We ran PBEsol on tetragonal Si₇Sn₃ (I4̄m2, tetragonal) (at 1 gigapascals) and found that its electronic density of states near the Fermi level (within about 0.2 eV) is 0.149 states/eV per atom. When monoclinic CdCu₂PbSTe₃ (Cm, monoclinic) is calculated with BEEF-vdW, the electronic density of states near the Fermi level (within about 0.2 eV) is 0.353 states/eV per atom. We ran r2SCAN on tetragonal Mn₂Sb (dimanganese antimonide) (P4/nmm, tetragonal) (remark: not the ground state) and found that its electronic density of states near the Fermi level (within about 0.2 eV) is 0.587 states/eV per atom, its spin polarization ratio near the Fermi energy is -38.56 % and its highest spin moment of any atom is 4.072 μ_B. Measurements on it find an ordered moment of 2.1 μB (for Mn, site I, neutron diffraction). We ran HSE12s on MgYCo4 (F-43m) and found that its electronic density of states near the Fermi level (within about 0.2 eV) is 0.499 states/eV per atom, its spin polarization ratio near the Fermi energy is -9.79 % and its highest spin moment of any atom is 2.261 μ_B. Experiment gives MgYCo4 (F-43m) an ordered moment of 1 μB (for Co, spontaneous magnetization per Co atom). When cubic HfMo₄Sc (F4̄3m, cubic) is calculated with HISS, the electronic density of states near the Fermi level (within about 0.2 eV) is 0.581 states/eV per atom, the modulus of rigidity (Hill average) is 69.70 GPa, the E_VRH is 187.4 GPa, the second-order elastic constant C11 is 274.4 GPa, the second-order elastic constant C12 is 163.3 GPa and the second-order elastic constant C44 is 81.14 GPa. When V3SnN (Pm-3m) is calculated with r2SCAN, the electronic density of states near the Fermi level (within about 0.2 eV) is 0.965 states/eV per atom, the directionally averaged bare plasma frequency is 3.452 eV and the orientationally averaged ρλ figure of merit is 11.97 10⁻¹⁶ Ω m². We ran PBEsol on cubic Co₄GaLu (F4̄3m, cubic) and found that its electronic density of states near the Fermi level (within about 0.2 eV) is 1.360 states/eV per atom, its spin polarization ratio near the Fermi energy is -54.60 % and its highest spin moment of any atom is 1.114 μ_B. When tetragonal Ge₂NbTiZr₂ (P4̄m2, tetragonal) is calculated with r2SCAN, the electronic density of states near the Fermi level (within about 0.2 eV) is 0.555 states/eV per atom, the directionally averaged bare plasma frequency is 3.498 eV, the Drude plasma frequency for light polarized in the basal plane is 3.817 eV, the free-carrier plasma energy in the c direction is 2.751 eV, the orientationally averaged ρλ figure of merit is 16.45 10⁻¹⁶ Ω m² and the basal-plane ρλ is 14.25 10⁻¹⁶ Ω m². When hexagonal Al₃Si₂Ti₃Zn (P6̄2m, hexagonal) is calculated with LDA, the electronic density of states near the Fermi level (within about 0.2 eV) is 0.614 states/eV per atom. When MgHfRuCu (F-43m) is calculated with BEEF-vdW, the electronic density of states near the Fermi level (within about 0.2 eV) is 0.658 states/eV per atom and the mean Fermi speed is 4.461 10⁵ m/s. We ran vdW-DF-cx on trigonal C₅HfMo₂Si₂ (P3m1, trigonal) and found that its electronic density of states near the Fermi level (within about 0.2 eV) is 0.369 states/eV per atom. We ran PBEsol on tetragonal Ba₂NSbZn (P4/mmm, tetragonal) and found that its electronic density of states near the Fermi level (within about 0.2 eV) is 0.543 states/eV per atom, its modulus of rigidity (Hill average) is 26.13 GPa, its E_VRH is 65.59 GPa, its second-order elastic constant C11 is 92.52 GPa, its second-order elastic constant C12 is 13.04 GPa and its second-order elastic constant C13 is 23.20 GPa.